Crystal, Space group, Case, Method, Calculated minimum direct band gap [eV], experiment
ordered Cd0.5Zn0.5S, "P-4m2, No. 115", "uniaxially strained by +1.6% along [001], zero transverse strain", hybrid DFT (HSE06), 2.295, -
powellite (calcium molybdate), -, under uniaxial strain of +2% in the [001] direction, hybrid DFT (HSE06), 4.902, "unstrained CaMoO4 (I41/a): band gap 4.76 eV (single crystal, optical absorption edge)"